Computed values

| compound | symmetry | case | method | remark | result | measured |
|---|---|---|---|---|---|---|
| δ-FeAl3Si2 | Pbcn | substitutional Ga on the Al site (10-fold site), 1 in every 12 substituted | r2SCAN | - | density of states within about 0.4 eV of the Fermi energy 0.248 states/eV per atom | - |
| monoclinic Pb4SSe3 (0 1 0) surface | C2/m | 4.3 Å thick film | LDA | - | E_vac − E_VBM 4.96 eV | - |
| trigonal V3CoNi2Si3 | P3m1 | neutral Si on the Ni site (next to 1 Si and 7 V), supercell size: 36 atoms | PBEsol | - | density of states within about 0.4 eV of the Fermi energy 0.747 states/eV per atom | - |
| Y4As3Sb | Cmmm | - | r2SCAN+SOC | - | density of states within about 0.4 eV of the Fermi energy 0.100 states/eV per atom | - |
| orthorhombic W5Ag3 (1 0 0) surface | Immm | 5.0 Å thick film | HSE06 | doubtful: the cell's symmetry or starting geometry may have kept it from a lower structure | electron work function 4.01 eV | - |
| trigonal InGa3PAs3 | P3m1 | substitutional Se on the P site, 1 in every 4 substituted | r2SCAN | - | lattice parameter along the a axis 4.073 Å; length of lattice vector c 13.33 Å; average of the 4 shortest interatomic distances from the doping site 2.653 Å; volumetric strain based on volume per atom 1.860 % | - |
| Ba3Sc2Bi4 | C2/m | (010) surface, 4.9 Å film | PBEsol | - | E_vac − E_VBM 3.65 eV | - |
| tetragonal Rh2Pt3 (1 1 0) surface | I4/mmm | 5.8 Å thick film | r2SCAN+SOC | doubtful: it includes the strain energy of another functional's geometry | surface energy per unit area 2.25 J/m² | - |
| trigonal Y3RhGa3Si2 | P31m | neutral interstitial Y, supercell size: 27 atoms | r2SCAN | - | density of states within about 0.4 eV of the Fermi energy 0.363 states/eV per atom | - |
| trigonal TaPtS2Se2 | P3m1 | neutral Ta vacancy, supercell size: 24 atoms | r2SCAN+rVV10 | - | density of states within about 0.4 eV of the Fermi energy 0.273 states/eV per atom | - |
| orthorhombic antiperovskite Sr3SiO | - | - | r2SCAN | - | lattice parameter along the a axis 7.144 Å; b-axis length 10.09 Å; length of lattice vector c 7.123 Å | a = 7.12, b = 10.07, c = 7.12 Å (powder X-ray diffraction, on the paper's own axes) |
| cubic NbRuNiAl (1 1 0) surface | F-43m | 10.7 Å thick film | HISS | - | density of states within about 0.2 eV of the Fermi energy 0.536 states/eV per atom | - |
| tetragonal ScZr12Al3 | P4/mmm | neutral Zr vacancy (site 4 of 5), 32-atom supercell, referenced to the pure elements | r2SCAN+rVV10+SOC | doubtful: it includes the strain energy of another functional's geometry | formation enthalpy 2.42 eV | - |
| Hf3NbAl2 | P-3m1 | V substituting for Hf (11-fold site), 1 in 18 | r2SCAN | - | density of states within about 0.4 eV of the Fermi energy 0.739 states/eV per atom | - |
| tetragonal Pd3Te | I-4 | - | r2SCAN | - | E_f -0.25 eV per atom | - |
| cubic TiNi4Cu | F-43m | neutral Cu vacancy, 24-atom supercell, referenced to the pure elements | TM | doubtful: it includes the strain energy of another functional's geometry | formation enthalpy 2.41 eV | - |
| tetragonal LaTeSe2O (1 0 1) surface | P4/nmm | 7.9 Å thick film | HSE06 | - | electron affinity (EA) 3.98 eV | - |
| cubic Mn7Fe | Fm-3m | neutral Fe vacancy, Mn-rich limit, 32-atom supercell | PBEsol | - | formation enthalpy 2.80 eV | - |
| rhombohedral Ti2RhC | R-3m | substitutional S on the C site, 1 in every 7 substituted | PBEsol | - | density of states within about 0.4 eV of the Fermi energy 0.649 states/eV per atom | - |
| orthorhombic La2CuSn6 (0 1 0) surface | Amm2 | 4.5 Å thick film | r2SCAN | - | electron work function 4.29 eV | - |
| YMnGeO5 | P-1 | Al substituting for Ge, 1 in 4 | HSE06 | - | substitution energy E_sub -2.16 eV | - |
| monoclinic Mg7In2Ga2 (1 0 0) surface | C2/m | 3.4 Å thick film | HSE06 | - | calculated energy gap 0.00 eV | - |
| VSi2 | I4/mmm | Ge substituting for Si, 1 in 18 | HSE06 | - | density of states within about 0.4 eV of the Fermi energy 0.319 states/eV per atom | - |
| orthorhombic Y3ScGe8 | C222 | - | MACE-MPA-0 (machine-learned potential) | - | E_f -0.47 eV per atom | - |
| tetragonal U2Ir2Sn (1 0 0) surface | P4/mbm | 11.4 Å thick film | PBEsol | - | average nearest-neighbor distance ⟨dNN⟩ 2.754 Å; height difference between the highest and lowest nuclei in the film 9.773 Å; separation of the closest pair of atoms 2.706 Å | - |
| triclinic Y3BiO7 | P-1 | substitutional Ge on the Bi site (site 2 of 2), 1 in every 4 substituted | HSE06 | - | calculated largest eigenvalue gap in the neighborhood of the Fermi level 2.355 eV; calculated gap between the highest occupied and lowest unoccupied levels 0.547 eV; net spin magnetization integrated over the cell 1 μB; largest on-site spin moment 0.281 μB | - |
| rhombohedral Cr3Mn3Te8 | R-3m | - | optPBE-vdW | - | density of states within about 0.4 eV of the Fermi energy 0.594 states/eV per atom; spin polarization near the Fermi level -6.90 %; largest on-site spin moment 4.087 μB | - |
| orthorhombic SnSiGe2 | Pmc21 | substitutional Nb on the Sn site (site 2 of 2), 1 in every 8 substituted | r2SCAN | - | calculated gap between the highest occupied and lowest unoccupied levels 0.000 eV | - |
| monoclinic CaY3Zr2N6 (1 0 0) surface | C2/m | 21.3 Å thick film | PBEsol | - | density of states within about 0.2 eV of the Fermi energy 0.136 states/eV per atom | - |
| trigonal La3Pd6Zn2Al | P-3m1 | - | PET-OMAD-S (machine-learned potential) | - | E_f -0.68 eV per atom | - |
| Ta3Ni | Pm-3n | neutral Ta vacancy, 32-atom cell | r2SCAN | - | mean radial displacement of the defect's first coordination shell (positive outward) -0.009 Å; greatest distance moved by any host atom 0.183 Å | - |
| tetragonal chromous bromide (0 0 1) surface | P42/mnm | 7.5 Å thick film | r2SCAN | - | largest on-site spin moment 3.798 μB | - |